Simulation summary

Within PET-OMAD-S (machine-learned potential), SnGeC4 (P3m1) is found to have a volume of 10.8 Å³/atom.

Within rVV10, Bi2Te3-type In2Te3 (R-3m) is found to have a volume of 32.2 Å³/atom. In the lab, In2Te3 (F-43m) shows a volume of 35.18 Å³/atom (diffraction).

Ta2Nb2CN (P3m1) (+2% biaxial strain in the (11-20) plane) was studied in AM05, where its volume equals 13.8 Å³/atom.

Mo3S3Se2Te (Cm) (+1.5% biaxial strain in the (001) plane) was studied in GFN1-xTB (tight binding) (remark: doubtful: it relaxed to a cell whose proportions differ from the given one's by over 8%), where its volume equals 19.3 Å³/atom.

Within vdW-DF3-opt2, Ga2TeSSe (Cc) is found to have a volume of 28.1 Å³/atom.

LaHI2 (R3m) was studied in optB88-vdW, where its volume equals 30.5 Å³/atom.

Within r2SCAN+SOC, La2YGa (P4/mmm) is found to have a volume of 28.8 Å³/atom.

HfSn2Te6 (P-3m1) was studied in r2SCAN+D3(BJ), where its volume equals 32.2 Å³/atom.

Ba3In4O9 (R-3) was studied in PBEsol, where its volume equals 15.3 Å³/atom.

Within r2SCAN+rVV10, Cd3BeS3Te (R3m) is found to have a volume of 24.0 Å³/atom.

LuCoSi (P4/nmm) was studied in PBEsol, where its volume equals 15.8 Å³/atom.

HfSiC2 (Pmc21) was studied in PET-OMAD-S (machine-learned potential), where its volume equals 12.5 Å³/atom.

Within HSE06, Eu2O2Se (P-3m1) is found to have a volume of 18.2 Å³/atom.

Cu2GeS2Se (Imm2) (-1% biaxial strain in the (001) plane) was studied in HSE06, where its volume equals 19.5 Å³/atom.

LaPtBN (P4/nmm) was studied in r2SCAN+rVV10, where its volume equals 14.3 Å³/atom.

Y4N3 (I4/mmm) was studied in HSE06, where its volume equals 16.8 Å³/atom.